MnSnF6 in R-3, No. 148 by DFT (r2SCAN) (remark: not the ground state) → ρ_calc 4.131 g/cm3, mean nearest-neighbor separation 1.992 Å, unit-cell parameter c 14.29 Å, ⟨d⟩ from the Sn site to its 6 NNs 1.976 Å [lab value: density = 3.98 g/cm³ (LiSbF6 type, pycnometry), a = 5.41, c = 14.136 Å]
Cs2Ca2AsP in P4mm, No. 99 by DFT (r2SCAN) → ρ_calc 3.461 g/cm3, mean nearest-neighbor separation 3.189 Å, a-axis length 5.137 Å, unit-cell parameter c 8.214 Å, ⟨d⟩ from the P site to its 4 NNs 2.912 Å